compound  space group  functional  volume [Å3/atom]  experiment
PdAuBi3  P21/m  r2SCAN  25.8  -
Ni5Pd4  Immm  r2SCAN  12.8  -
SnO (tin(II) oxide)  Pca21  r2SCAN  20.3  SnO (P4/nmm): volume = 18.13 Å³/atom (296 K, diffraction)
Mg3TaPt12  P4/mmm  r2SCAN  15.3  -
K3LiSi4  P213  HSE06  29.6  -
Lu2Te3 (lutetium sesquitelluride)  C2/m  r²SCAN+D4  33.1  -
Th5Si4  P6/mmm  r2SCAN  24.8  -
AgIn2SbTe2  I-4m2  HSE06+D3  32.7  -
La2Ta2C3  C2/m  r2SCAN  16.2  -
AlVO4 (aluminum orthovanadate)  Cmcm  r2SCAN  10.8  -
Na2SrGeSb2(PO4)6  R3  r2SCAN  12.8  -
Cs3Bi2Ta3O12  R-3m  r²SCAN+rVV10  20.1  -